rhombohedral Mg3ZnGe2O8 (space group R-3m) | WC | energy of mixing from Mg2GeO4 and Zn2GeO4 in the Fd-3m structure -6.936 meV/atom
Hf6MoWCo4 (space group I4/mmm) | r2SCAN | calculated band gap 0.00 eV
triclinic V2AlZn2 (space group P1) | HSE06 | density of states within about 0.4 eV of the Fermi level 0.314 states/eV per atom | highest zone-centre vibration of the computed cell 353.3 cm⁻¹
hR24-tungsten triboride (space group R-3m) | r2SCAN+SOC | volume 9.1 Å³ per atom
monoclinic W2MoS5Te (space group Cm) | MS1 (remark: doubtful) | electron effective mass 0.68 electron masses
tetragonal LiCo2P2 (space group I4/mmm) | HSE06 | lowest optical phonon at the zone centre (negative if imaginary) 223.2 cm⁻¹
rhombohedral SnB2TiS6 (space group R-3), +1% (0001) biaxial strain | LDA | volume 18.9 Å³ per atom
ε-Cu3Sn (space group Pmmn), +1.6% (001) biaxial strain | SevenNet-l3i5 (machine-learned potential) | volume 14.5 Å³ per atom; vs experimental value: unstrained Cu3Sn (Pmmn): volume = 14.05 Å³/atom (diffraction)
MgHg3SeTe3 (space group R3m), -1.6% biaxial strain in the (0001) plane | SOGGA | calculated band gap 0.00 eV
tetragonal TaRu3In2 (space group P4/mmm) | PBEsol (remark: without LO-TO splitting) | highest zone-center phonon 241 cm⁻¹
orthorhombic Ca2MnO3 (space group Immm) | LDA | magnetic moment 0.54 μB per atom
tetragonal Y2Hf2GeSi (space group P4mm), constrained to the Y2Ti2GeSi lattice | r2SCAN | phonon-limited resistivity at 300 K 56.7 μΩ cm
tetragonal BaTaNO2 (space group P4mm) | WC | calculated band gap 0.92 eV; vs experimental value: BaTaNO2 (cubic perovskite, Pm-3m): band gap = 1.8 eV (powder, diffuse reflectance)
monoclinic AlIn2Se2O2 (space group C2/m) | HSE06 (remark: without LO-TO splitting) | highest zone-center phonon 616 cm⁻¹
tetragonal MgCdGe2As4 (space group I-4), +1% axial strain in the [100] direction | r2SCAN (remark: without LO-TO splitting) | highest zone-center phonon 293 cm⁻¹
Rb3K3TeS2Se3 (space group R3) | HLE17 | calculated band gap 1.50 eV
BaMn2Bi2 (space group I4/mmm), at 0.5 GPa | HSE06 | calculated band gap 0.71 eV
scheelite-type PbWO4 (space group I41/a) | PBEsol (remark: without LO-TO splitting) | highest zone-center phonon 899 cm⁻¹; vs experimental value: highest zone-centre phonon = 905 cm⁻¹ (scheelite, single crystal, Raman, Ag mode)
tetragonal Rh6CuNiAl4 (space group I4/mmm), -2.25% (100) biaxial strain | AM05 | density of states within about 0.4 eV of the Fermi level 0.720 states/eV per atom | spin polarisation near the Fermi level -25.84 % | largest spin moment on one atom 0.818 μB
GePbCSn (space group Cc), at 5 GPa | PET-OMAD-S (machine-learned potential) (remark: without LO-TO splitting) | highest zone-center phonon 589 cm⁻¹
trigonal Pd2Au7 (space group P-31m) | PET-OMat-S (machine-learned potential) | volume 17.3 Å³ per atom
tetragonal BaIr2As2 (space group I4/mmm) | HSE06 | bulk modulus 96 GPa
orthorhombic aluminium antimonate (AlSbO4) (space group Cmmm) | AFQMC | cohesive energy 5.227 eV/atom
KSnP (space group R3m) | PBEsol+D3 | calculated smallest direct gap 1.052 eV
chalcopyrite magnesium silicon diphosphide, +1% axial strain in the [110] direction | HSE06 | calculated smallest direct gap 1.947 eV; vs experimental value: unstrained MgSiP2 (chalcopyrite, I-42d): band gap = 2.03 eV
tetragonal Cd2GeSiP4 (space group I-4), at a pressure of 3 GPa | PBEsol | lowest optical phonon at the zone centre (negative if imaginary) 57.13 cm⁻¹
rhombohedral CaPdSb2O6 (space group R3) | MACE-MPA-0 (machine-learned potential) | shear modulus (Hill average) 15.36 GPa | Young's modulus (Hill average) 41.51 GPa | elastic constant C11 111.5 GPa | elastic constant C12 71.28 GPa | elastic constant C13 14.86 GPa | elastic constant C33 52.43 GPa
monoclinic silver metaborate (AgBO2) (space group C2/c) | MACE-MPA-0+D3(BJ) (machine-learned potential) | lowest optical phonon at the zone centre (negative if imaginary) 79.22 cm⁻¹
T′-lanthanum copper oxide (space group I4/mmm) | vdW-DF2 | density of states within about 0.2 eV of the Fermi level 0.290 states/eV per atom
cubic Si4C3Ge (space group P-43m), at a pressure of 16 GPa | HSE06 | calculated band gap 0.00 eV
double perovskite barium lutetium tantalate | HSE06 | calculated band gap 5.07 eV
monoclinic Rb2BaCd2O4 (space group C2/m) | HSE06 (remark: without LO-TO splitting) | highest zone-center phonon 480 cm⁻¹